First-principles data

CoH3Pb (Cmcm), pressure: 4 GPa by rVV10 → lattice constant a 3.272 Å, b-axis length 13.36 Å, lattice parameter c 4.916 Å, volumetric mass density 8.321 g/cc, average nearest-neighbour interatomic distance 1.496 Å, shortest center-to-vertex distance in the Co coordination polyhedron 1.582 Å
Ta3Ga (Cmmm) by PBEsol → calculated bandgap energy 0.00 eV
BiSbO4 (P21/c), -1.5% biaxial strain in the (001) plane by PBEsol → mean atomic volume 14.6 Å³/atom [experiment: unstrained BiSbO4 (C2/c): volume 12.86 Å³/atom (293 K, diffraction)]
Al2NP (R3m), ordered Pm structure with 50% unlike-atom pairs by PBEsol → mean density of states in a window of roughly ±0.4 eV centred on E_F 0.094 states/eV per atom, energy relative to the R3m ordering 0.000 meV/atom
Pb3Si3Sn2 (P3m1) by MS2 → calculated bandgap energy 0.00 eV
H4K4NiPt (P4/mmm), under uniaxial strain of -3% in the [110] direction by PBEsol → average Poisson strain 0.517 %
AgMnZrO4 (Imma) by PBE+U → mean atomic volume 13.5 Å³/atom
chalcopyrite CGSe by MACE-MPA-0+D3(BJ) (machine-learned potential) → softest optical mode frequency at q = 0 (negative if unstable) 61.00 1/cm